How well do first-principles methods describe LaZn3As3 (Pnma)?

Volume: experiment: 21.41 Å³/atom (296 K, diffraction) | calculated: r²SCAN 21.36 Å³/atom; HSEsol 20.82 Å³/atom; r2SCAN+D4 21.1 Å³/atom; r2SCANh 21.35 Å³/atom; r2SCAN+rVV10 21.05 Å³/atom